Computed values

crystal  symmetry  system  method  result  measured
Ca₂BiSbO₆  R-3  As incorporated on the Sb sublattice (As_Sb), 1 of 4 replaced  vdW-DF-cx  computed largest eigenvalue gap in the neighborhood of the Fermi level 2.176 eV; computed HOMO-LUMO gap 2.176 eV  -
Ti₂Ru₃Sb₂  R3m  neutral Ru-site vacancy (V_Ru) (site 2 of 3), simulation box of 28 atoms  HSE06  computed largest eigenvalue gap in the neighborhood of the Fermi level 0.547 eV; computed HOMO-LUMO gap 0.000 eV  -
Ba₂WO₅  Pnma  -  LDA  computed largest eigenvalue gap in the neighborhood of the Fermi level 2.834 eV; computed HOMO-LUMO gap 2.834 eV  band gap 3.9 eV (powder, UV-vis diffuse reflectance)
Sr₃AlO₄H  I4/mcm  neutral Al-site vacancy (V_Al), simulation box of 36 atoms  HSE06  computed largest eigenvalue gap in the neighborhood of the Fermi level 3.668 eV; computed HOMO-LUMO gap 1.561 eV; total spin magnetic moment of the cell 3 Bohr magnetons; largest local magnetic moment (spin contribution) 0.612 Bohr magnetons  -
BaMnCO₃F₂  P6₃/m  -  PBE0  computed largest eigenvalue gap in the neighborhood of the Fermi level 6.249 eV; computed HOMO-LUMO gap 6.249 eV; largest local magnetic moment (spin contribution) 4.352 Bohr magnetons  -
HfCl₂Br₂  P2/c  -  DSH  computed largest eigenvalue gap in the neighborhood of the Fermi level 5.904 eV; computed HOMO-LUMO gap 5.904 eV  -
CdZn₅S₆  R3  -  EV93  computed largest eigenvalue gap in the neighborhood of the Fermi level 2.656 eV; computed HOMO-LUMO gap 2.656 eV  -
GeSi₃  P3m1  Al incorporated on the Si sublattice (Al_Si) (site 3 of 6), 1 of 24 replaced  r2SCAN  computed largest eigenvalue gap in the neighborhood of the Fermi level 0.465 eV; computed HOMO-LUMO gap 0.000 eV  -